Calculated properties

PBEsol predicts that HgZn4Te5 [R3m, no. 160] has an average electron effective mass of 0.05 m_0.

HSE06 gives Ag2HgGeS2Te2 [Aem2, no. 39] a strong-absorption edge at α = 10 × 10⁴ cm⁻¹ of 1.996 eV, an optical reflectivity at a wavelength of 589 nm of 33.41 %, a refractive index n (λ = 589 nm) of 3.609, an imaginary part of the refractive index at 589 nm of 0.661, a refractive index n (λ = 193 nm) of 2.079 and an imaginary part of the refractive index at 193 nm of 1.902.

PBEsol+DMFT predicts that CoFeAs [F-43m, no. 216] has a largest long-lived d-shell local moment in the paramagnetic state of 1.206 μB, a maximum short-time (τ = 0) d-shell moment of 2.057 μB and a mass enhancement m*/m of 2.297.

PBEsol predicts that Hf3Zr2VN6 [P3m1, no. 156] (under biaxial strain of +2% in the (0001) plane) has an atomic volume of 11.4 A^3/atom.

MS2 gives Ga2Sb2NP3 [P3m1] an electronic density of states near the Fermi level (within about 0.2 eV) of 0.204 states/eV per atom.

r²SCAN+D4 predicts that Bi4S3Te3 [Cm] has a calculated lowest direct band-gap energy E_dir of 0.550 eV. Experimentally, Bi2Te1.5S1.5 (alloy, R-3m) has a band gap of 0.2 eV (ARPES at 10-80 K).

r²SCAN+D3(BJ) gives C8H4N2 [P21/c] a calculated band gap E_g of 3.45 eV.

PBEsol gives InGa2B2P5 [R3m, no. 160] (remark: doubtful: the gap is so narrow that the bands may be crossed or inverted) a calculated lowest direct band-gap energy E_dir of 0.205 eV.

r2SCAN predicts that Cu3GeO4 [I-42m, no. 121] has a magnetization M of 0.13 Bohr magnetons per atom.

BLYP gives Mg4Zn3O7 [R3m, no. 160] an average electron effective mass of 0.30 m_0.

r²SCAN+D3(BJ) gives C5H4F2OS2 [C2/c, no. 15] a mass density of 1.692 g/cm^3, a ⟨d_NN⟩ of 1.282 Å, an a-axis length of 13.60 Å, a b lattice parameter of 7.830 Å, a c lattice constant of 7.199 Å and a cell angle beta (conventional cell) of 111.1 deg.

PBEsol predicts that EuNi2In2 [C2/m, no. 12] has a longitudinal sound speed in the polycrystalline material of 3.715 km s⁻¹, a polycrystalline shear wave velocity of 1.875 km s⁻¹ and a θ_D^el of 231.6 K.

GAM gives Mg2Hg2S3Se [Cmm2, no. 35] an average electron effective mass of 0.16 m_0.

PBEsol predicts that MnHg3Se4 [P-43m, no. 215] (under biaxial strain of +0.5% in the (111) plane) has an atomic volume of 27.7 A^3/atom.

PBEsol gives K5AgAs2 [R-3m] a single-crystal elastic constant C33 of 46.63 GPa, a single-crystal elastic constant C44 of 4.10 GPa, an isotropic Poisson ratio (VRH) of 0.318, a longitudinal sound speed in the polycrystalline material of 3.150 km s⁻¹, a polycrystalline shear wave velocity of 1.629 km s⁻¹ and a θ_D^el of 171.6 K.

r2SCAN gives HfRh4Ag2Si [P4/mmm, no. 123] (at the lattice parameters of HfRh4Zn2Si) an electronic density of states near the Fermi level (within about 0.2 eV) of 0.505 states/eV per atom, a VRH shear modulus G of 65.07 GPa, a Young's modulus E in the Hill approximation of 181.4 GPa, a single-crystal elastic constant C11 of 376.0 GPa, a single-crystal elastic constant C12 of 197.6 GPa and a single-crystal elastic constant C13 of 278.0 GPa.

LDA gives Sc3BiSe2 [Immm] (on the lattice of Sc3BiTe2) a calculated band gap E_g of 0.00 eV.

PBEsol predicts that Ag7Cu2Sn3 [P3m1, no. 156] has an a-axis length of 3.011 Å, a c lattice constant of 27.48 Å, a mass density of 9.527 g/cm^3 and a ⟨d_NN⟩ of 2.787 Å.

r²SCAN+D3(BJ) predicts that C10H8N2 [P21/c] (at 4.5 GPa) has an atomic volume of 8.2 A^3/atom. Experimentally, C10H8N2 (P21/c) at ambient pressure has a volume of 10.67 Å³/atom (100 K, diffraction).

PET-OMat-S (machine-learned potential) predicts that W2Ru5Co [Amm2, no. 38] has an E_form of -0.06 eV per atom.

PBEsol predicts that gadolinium dicarbide (GdC2) [C2/c, no. 15] (remark: without LO-TO splitting) has an ω_max(Γ) of 1669 cm^-1.

HSE06 gives SrScNi2Ga2 [P-3m1, no. 164] a calculated band gap E_g of 0.00 eV.

r²SCAN+rVV10+SOC gives La8Sb3As2S3 [C2/m, no. 12] an electronic density of states near the Fermi level (within about 0.4 eV) of 0.370 states/eV per atom.

MS2 predicts that SrBiFeSnO6 [R3, no. 146] (at the lattice parameters of SrBiFeTiO6) has a magnetization M of 0.10 Bohr magnetons per atom.